Calculations on Mn3ZnS2Te2 in Pm with BLYP+U yield a net magnetization of 0.00 μB/atom. With GGA-PBEsol, we obtain for gadolinium arsenate in I4_1/amd (under +1.12% shear between [110] and [001]) a net magnetization of 1.17 μB/atom. With HSEsol, we obtain for CrFe4Pd in F-43m a net magnetization of 2.71 μB/atom. Calculations on D022 Mn3Ge with r2SCAN+rVV10 (remark: not the ground state) yield a net magnetization of 2.51 μB/atom. Experimentally, it has a saturation moment per atom of 0.23 μB (D0_22, 298 K, composition Mn3.4Ge). Calculations on Pb2Fe2OS2F2 in I4/mmm with MS0 yield a net magnetization of 0.87 μB/atom. With LDA+SOC, we obtain for Fe3Ge in Pm-3m (+1.6% equibiaxial strain in (001), other strain components zero) a net magnetization of 1.58 μB/atom. Experimentally, unstrained Fe3Ge (cubic, Pm-3m) has a saturation moment per atom of 1.65 μB. With GGA-PBEsol, we obtain for W3Fe in Cmmm a net magnetization of 0.47 μB/atom. Calculations on Mn2CoGe in F-43m ((001) biaxial strain, ε = -2%) with rSCAN (remark: doubtful: the run may have ended in a false, metastable or unconverged electronic or spin state) yield a net magnetization of 2.21 μB/atom. Experimentally, unstrained Mn2CoGe (F-43m) has a saturation moment per atom of 0.7475 μB (polycrystal, 5 K, SQUID). With LDA, we obtain for Fe3Sn2Pb in P-6m2 a net magnetization of 1.09 μB/atom. With LDA, we obtain for IrCo2Al3 in P4/mmm a net magnetization of 0.00 μB/atom. Calculations on Ca2MoCuN2 in Pmmm with GGA-PBEsol (remark: doubtful: two programs disagree under PBEsol) yield a net magnetization of 0.29 μB/atom. With PBEsol+SOC, we obtain for iron(II) oxide in Cmcm a net magnetization of 0.00 μB/atom. Calculations on dicobalt boride in I4/mcm with LDA yield a net magnetization of 0.47 μB/atom. Experiment gives it a saturation moment per atom of 0.507 μB (printed per 3d atom). With r2SCAN+rVV10, we obtain for Rb2MnCl4 in I4/mmm a net magnetization of 0.00 μB/atom. With HSE06+D3(BJ), we obtain for VMo2S5Se in P3m1 (in the WMo2S5Se lattice) a net magnetization of 0.11 μB/atom. With rMS-RPBEl, we obtain for MnFe2ZnN in P4/mmm (-1% biaxial strain in the (110) plane) a net magnetization of 1.54 μB/atom. With GGA-PBEsol, we obtain for RuCo8 in I4/mmm a net magnetization of 1.40 μB/atom. With LDA, we obtain for Ag3PdNi in P2/m (16 GPa) a net magnetization of 0.00 μB/atom. Calculations on perovskite strontium ferrate(IV) ((110) biaxial strain, ε = +1.5%) with rVV10 yield a net magnetization of 0.69 μB/atom. Experimentally, unstrained SrFeO3 (Pm-3m) has a saturation moment per atom of 0.7 μB (in a saturating field, 4 K, pulsed-field magnetization along [111]). Calculations on AuNiO2 in R-3m with BEEF-vdW yield a net magnetization of 0.25 μB/atom. Calculations on Cu4MnSe4 in I-42m with r²SCAN yield a net magnetization of 0.36 μB/atom. With HSE03, we obtain for SrMoF6 in C2/m ((100) biaxial strain, ε = -0.75%) a net magnetization of 0.25 μB/atom. With r²SCAN, we obtain for MnRuSn4 in I422 a net magnetization of 0.56 μB/atom. Calculations on NbNiCo4 in F-43m (in the NbIrCo4 lattice) with GGA-PBEsol yield a net magnetization of 0.73 μB/atom.